First-principles data

At the HSE06@PBE level, the lithium tantalum niobium oxide Li2TaNbO6 (space group R-3) (at 6 GPa) shows a calculated lowest direct band-gap energy E_dir of 4.934 eV. At the PBEsol level, MoSiC2 (space group P3m1) shows a volume of 11.4 Å^3/atom. At the PBE level, a two-dimensional structure of Mo2SSe3 (-0.75% biaxial strain in its plane) shows a hole eff. mass (directional harmonic avg.) of 0.646 m_e. At the HSE06@PBE level, Na6AsPO8 (space group P23) (at 5 GPa) shows a calculated lowest direct band-gap energy E_dir of 5.616 eV. At the PBEsol level, Ti2SiGe (space group P2/m) (+1.5% biaxial strain in the (001) plane) shows a mean density of states in a window of roughly ±0.2 eV centred on E_F of 0.569 states/eV per atom, a strain-induced change in total energy of 5.364 meV atom⁻¹ and a mean in-plane stress (negative in compression) of 3.756 GPa. According to PET-OMat-S (machine-learned potential), HfZr4C2N3 (space group R-3m) (+3.6% uniaxial strain along [0001]) has a strain-induced change in total energy of 16.63 meV atom⁻¹ and a uniaxial normal stress (compression negative) of 12.03 GPa. According to PET-OMAD-S+D3(BJ) (machine-learned potential), LuAlGeO5 (space group Amm2) (at 6 GPa) has a volume of 11.2 Å^3/atom. According to PBEsol, the barium calcium fluoride BaCaF4 (space group R-3m) has a calculated band gap of 6.30 eV. At the PBEsol level, SnHg3Hf4O12 (space group Im-3) shows a hole eff. mass (directional harmonic avg.) of 1.104 m_e. At the LDA level, post-perovskite CaIrO3 (remark: doubtful) shows a formation energy from the elements of -2.20 eV/atom. According to PET-OMat-S (machine-learned potential), the tantalum phosphide TaP (space group P-6m2) (-1.2% biaxial strain in the (0001) plane) (remark: without LO-TO splitting) has a highest optical phonon frequency at Γ of 367 cm⁻¹. In experiments on unstrained TaP (I41md), the highest zone-centre phonon is 411 cm⁻¹ (single crystal, Raman at room temperature). According to PBE, InGaSb2 (space group R-3m) has a volume of 26.5 Å^3/atom. At the SevenNet-l3i5 (machine-learned potential) level, Co2PtPd (space group P4mm) (-3.6% biaxial strain in the (110) plane) shows a volume of 13.2 Å^3/atom. According to PBEsol, K2CuLaCl6 (space group Fm-3m) (at 6 GPa) has a volume of 24.5 Å^3/atom. According to LDA, the sodium chromium selenide NaCrSe2 (space group R-3m) (remark: doubtful) has a hole eff. mass (directional harmonic avg.) of 2.667 m_e. According to PBE+D4, the magnesium zinc oxide MgZn5O6 (space group P31m) (remark: doubtful: it includes the strain energy of another functional's geometry) has a formation energy from the elements of -1.68 eV/atom. At the SevenNet-l3i5 (machine-learned potential) level, SnSiO4 (space group C2) (remark: without LO-TO splitting) shows a highest optical phonon frequency at Γ of 1130 cm⁻¹. According to PBEsol, the Ca-Ni compound CaNi5 (space group P6/mmm) has a net magnetization of 0.36 μB/atom. According to PBE, the Ti-Cr-Fe-Cu compound Ti4CrFe2Cu (space group R3m) has a formation energy from the elements of -0.20 eV/atom. According to Stillinger-Weber (force field), Cd3ZnSe2Te2 (space group P3m1) (-4.5% uniaxial strain along [0001]) has a strain-induced change in total energy of 11.83 meV atom⁻¹ and a uniaxial normal stress (compression negative) of -3.039 GPa. At the rev-vdW-DF2 level, CaSnO2 (space group P4mm) shows a lowest optical-branch frequency at the BZ center (negative for an imaginary mode) of 160.0 cm⁻¹. According to MEAM (force field), Fe3Co3Ni4 (space group P4mm) has a VRH shear modulus G of 77.71 GPa, a Young's modulus (Voigt–Reuss–Hill average) of 205.1 GPa, an elastic constant C11 of 337.9 GPa, an elastic constant C12 of 90.65 GPa, an elastic constant C13 of 137.0 GPa and an elastic constant C33 of 303.8 GPa. According to LDA, TlInNP (space group R3m) (at 3 GPa) has a density of states at the Fermi level of 0.184 states/eV per atom. According to rev-vdW-DF2, the molybdenum titanium niobium nitride Mo2TiNbN4 (space group Pmmm) (on the lattice of Hf2TiNbN4) has a mean density of states in a window of roughly ±0.2 eV centred on E_F of 0.671 states/eV per atom.